First-principles data

According to GGA-PBEsol, MgTiGa$_6$ in P4/mmm has a mean atomic volume of 16.2 A^3/atom.
At the r²SCAN level, In3GaBNP4 in Cm shows a mean atomic volume of 19.2 A^3/atom.
At the optB88-vdW level, Mg2Ga2S5 in P-3m1 shows a mean atomic volume of 20.3 A^3/atom.
At the SG4 level, CdIn2GeAs4 in I-42m shows a mean atomic volume of 26.5 A^3/atom.
According to PET-OMAD-S+D3(BJ) (machine-learned potential), Cu$_2$GaBS$_4$ in I$\bar{4}$ has a mean atomic volume of 15.5 A^3/atom.
According to HSE, NaRbSeO$_4$ in I$\bar{4}$ has a mean atomic volume of 22.2 A^3/atom.
According to PET-OMat-S (machine-learned potential), Ta3Sn in Pm-3n (-2.4% biaxial strain in the (001) plane) has a mean atomic volume of 18.4 A^3/atom. In experiments on unstrained Ta3Sn (Pm-3n), the volume is 18.36 Å³/atom (diffraction).
According to r²SCAN+rVV10, TiSe3 in P21/m has a mean atomic volume of 21.7 A^3/atom.
According to r²SCAN, Ca$_2$La$_2$Ir in P4/mmm has a mean atomic volume of 37.1 A^3/atom.
According to GGA-PBEsol, ordered In$_3$AsSe$_{1.5}$S$_{0.5}$ in C2 has a mean atomic volume of 23.2 A^3/atom.
At the vdW-DF level, RbK2I3 in P-3m1, #164 shows a mean atomic volume of 48.6 A^3/atom.
At the GGA-PBEsol level, Ti$_4$N$_2$AsSb in P$\bar{6}$m2 shows a mean atomic volume of 13.3 A^3/atom.
At the GFN1-xTB (tight binding) level, ordered Sn$_{0.5}$Ge$_{0.5}$ in P$\bar{6}$m2 shows a mean atomic volume of 28.3 A^3/atom.
According to r²SCAN, kesterite Ag$_2$ZnSnS$_4$ has a mean atomic volume of 23.0 A^3/atom.
At the vdW-DF-C09 level, AsF$_4$ in P1 (under 3 GPa) shows a mean atomic volume of 11.6 A^3/atom.
At the MS1 level, BeCd$_2$O$_3$ in Imm2 shows a mean atomic volume of 12.6 A^3/atom.
At the TM level, ScAgZnAl in F$\bar{4}$3m shows a mean atomic volume of 16.7 A^3/atom.
At the PET-MAD-S 1.6 (machine-learned potential) level, ScAlCO in P6$_3$mc (uniaxial strain ∥ [1$\bar{1}$00]: +0.8%) shows a mean atomic volume of 11.7 A^3/atom. Experiment gives unstrained ScAlCO (R-3m) a volume of 11.55 Å³/atom (293 K, diffraction).
According to SCAN, Ti$_2$CoAl$_8$ in P4/mmm has a mean atomic volume of 15.1 A^3/atom.
At the HSE level, ordered K$_{0.5}$Li$_{0.5}$CuBr$_2$ in I222 shows a mean atomic volume of 29.5 A^3/atom.
According to r²SCAN, Ta$_9$Sn$_2$Pb in C2/m ((100)-plane biaxial strain: -1.2%) has a mean atomic volume of 18.6 A^3/atom.
At the r²SCAN level, SiTe$_2$ in I$\bar{4}$2d shows a mean atomic volume of 34.6 A^3/atom.
At the rev-vdW-DF2 level, Nb6InBi in Pm-3 shows a mean atomic volume of 19.1 A^3/atom.
At the r²SCAN+D3(BJ) level, ordered KSe$_{0.5}$S$_{0.5}$ in P6$_3$mc shows a mean atomic volume of 30.9 A^3/atom.
At the r²SCAN level, Ti2VGe2Si4 in C222 shows a mean atomic volume of 14.1 A^3/atom.
At the LDA level, CuSbS4 in C2/c shows a mean atomic volume of 21.9 A^3/atom.
According to LDA, SnGeSeTe in P21/m (-1% uniaxial strain along [010]) has a mean atomic volume of 26.4 A^3/atom.
According to HSE, Cr4Pd in Fmmm has a mean atomic volume of 12.0 A^3/atom.
According to GGA-PBEsol, SrCdS$_2$O$_8$ in R$\bar{3}$ has a mean atomic volume of 12.5 A^3/atom.
According to rVV10, MgBi$_2$Te$_4$ in R$\bar{3}$m has a mean atomic volume of 33.6 A^3/atom.
According to r²SCAN, KRbMg2Bi2 in P4mm has a mean atomic volume of 34.8 A^3/atom.
At the r²SCAN level, ordered FeSn$_{0.5}$Ge$_{0.5}$ in P4/mmm shows a mean atomic volume of 13.3 A^3/atom.